compound  symmetry  case  experiment  functional  remark  result
BaI4O12Pd  P1  -  band gap 1.97 eV (UV-vis diffuse reflectance)  WC  -  calculated largest eigenvalue gap in the neighborhood of the Fermi level 1.914 eV; calculated energy gap between occupied and unoccupied states 1.914 eV
intermetallic PdAgZn2(110)  Fm-3m  10.8 Å thin film  -  TM  -  work function φ 4.61 eV
Ta3NbV2C6 (tantalum niobium vanadium carbide)  P4mm  substitutional hafnium on the vanadium site (site 1 of 2), 1 out of 8  -  MACE-MPA-0 (machine-learned potential)  -  substitution energy E_sub -1.66 eV
intermetallic Hf2IrCo2  -  (100) thin film, roughly 10 angstroms thick, using the ordered phase's crystallographic axes, outermost cobalt atoms replaced by iron  -  HSE06  -  calculated E_g 0.00 eV
intermetallic Ta5Nb  R-3m  -  -  OFR2  -  E_form 0.12 eV/atom
BeZn3Se4 (beryllium zinc selenide)  I-42m  (100) slab, 13.8 Å thin film  -  r2SCAN  -  VBM depth below vacuum 6.22 eV
Pd2SnTe3Se3  Cm  -  -  HSE06  -  density of electronic states g(E) within roughly 0.4 eV on either side of the Fermi level 0.371 states/eV per atom
AsBa3Be3H3P2  R3  -  -  r2SCAN  -  volume per atom 17.8 Å³/atom
ditantalum silicide  I4/mcm  substitutional zinc on the tantalum site, 1 out of 16  -  r2SCAN  -  lattice constant a 6.175 angstrom; lattice parameter c 5.014 angstrom; mean distance between the dopant and its 15 nearest neighbours 3.009 angstrom; relative change in volume per atom -0.482 %
uranium nitride chloride  P4/nmm  substitutional tantalum on the uranium site, 1 out of 8  -  PBEsol  -  lattice constant a 3.807 angstrom; lattice parameter c 6.932 angstrom; mean distance between the dopant and its 4 nearest neighbours 2.031 angstrom; relative change in volume per atom -0.973 %
intermetallic AgCu2Al4  Fmm2  -  -  TM  -  calculated E_g 0.00 eV
Cs2AuCuSe2  C2/m  neutral Cs-on-Au antisite, 36-atom cell  -  DSH  -  calculated largest eigenvalue gap in the neighborhood of the Fermi level 3.787 eV; calculated energy gap between occupied and unoccupied states 3.787 eV
KMg2Cd2As3 (potassium magnesium cadmium arsenide)  R-3m  (11-20) slab, 8.8 Å thin film  -  HISS  -  calculated smallest direct gap 1.821 eV
NbRu2Zn  Immm  -  -  r2SCAN+SOC  -  volume per atom 14.5 Å³/atom
HfAg3S4 (hafnium silver sulfide)  P-43m  substitutional vanadium on the hafnium site, 1 out of 4  -  MACE-MPA-0 (machine-learned potential)  -  substitution energy E_sub 0.81 eV
intermetallic Ir4CoAl5(110)  P4/mmm  8.4 Å thin film  -  PBEsol  -  work function φ 5.12 eV
intermetallic ZrInAl2  I-4m2  neutral indium-on-zirconium antisite, 36-site supercell  -  r2SCAN  -  density of electronic states g(E) within roughly 0.4 eV on either side of the Fermi level 0.322 states/eV per atom
TiWSi (titanium tungsten silicide)  Pnma  (001) slab, 8.0 Å thin film  -  TM  doubtful: it includes the strain energy of another functional's geometry  surface formation energy 2.93 J/m²
Sr3Cu2AgZn3  P-62c  -  -  PET-OMat-S (machine-learned potential)  -  E_form -0.14 eV/atom
N4OSTi4  Cm  -  -  GW (G0W0@PBEsol)  -  calculated E_g 3.26 eV
intermetallic ScPd5Ag2  I4/mmm  -  -  WC  doubtful: it includes the strain energy of another functional's geometry  E_form -0.46 eV/atom
MnFe7  I4/mmm  (100) surface, 5.9 Å film  -  HSE06  -  density of electronic states g(E) within roughly 0.2 eV on either side of the Fermi level 0.344 states/eV per atom; electron spin polarization in an energy window around E_F -55.54 %; largest local magnetic moment (spin contribution) 3.864 μ_B
intermetallic Fe2PtPdNi2  P4/mmm  -  -  PBEsol  without LO-TO splitting  maximum zone-center phonon frequency (no LO-TO splitting) 276 cm-1
Sr3RhN3 (strontium rhodium nitride)  P63/m  substitutional cobalt on the rhodium site, 1 out of 4  -  r2SCAN  -  density of electronic states g(E) within roughly 0.4 eV on either side of the Fermi level 0.467 states/eV per atom; electron spin polarization in an energy window around E_F -14.82 %; net spin magnetisation per cell 4.019 μ_B; largest local magnetic moment (spin contribution) 2.189 μ_B
α-tin monoselenide  -  -  SnSe (Fm-3m): volume 27.27 Å³/atom (diffraction)  rev-vdW-DF2  -  volume per atom 27.3 Å³/atom
CaZnPtGe2 (calcium zinc platinum germanide)  I-4m2  substitutional titanium on the calcium site, 1 out of 5  -  r2SCAN  -  lattice constant a 4.093 angstrom; lattice parameter c 10.73 angstrom; mean distance between the dopant and its 16 nearest neighbours 3.239 angstrom; relative change in volume per atom -3.130 %
Ge6Si5Sn  P2  -  -  r2SCAN  -  lattice constant a 5.640 angstrom; lattice parameter b 5.643 angstrom; lattice parameter c 8.889 angstrom
La4Y2O9  P1  N substituting for O (site 8 of 9), 1 in 18  -  HSE06  -  calculated largest eigenvalue gap in the neighborhood of the Fermi level 2.741 eV; calculated energy gap between occupied and unoccupied states 2.028 eV; net spin magnetisation per cell 1 μ_B; largest local magnetic moment (spin contribution) 0.747 μ_B
Ge7Si3Sn6  Pm  neutral tin-on-germanium antisite (site 2 of 7), 32-atom supercell, referenced to the pure elements  -  vdW-DF-cx  doubtful: it includes the strain energy of another functional's geometry  defect formation enthalpy ΔH_f 0.06 eV
Cr3As (chromium arsenide)  Pm-3n  neutral hydrogen interstitial, 32-atom supercell, referenced to the pure elements  -  PBEsol  -  defect formation enthalpy ΔH_f 0.78 eV
intermetallic V4NiGa(100)  Cmmm  9.8 Å thin film  -  SevenNet-0 (machine-learned potential)  -  surface formation energy 2.26 J/m²
intermetallic Ni2Cu2AlIn2  Amm2  -  -  r2SCAN  -  E_form -0.10 eV/atom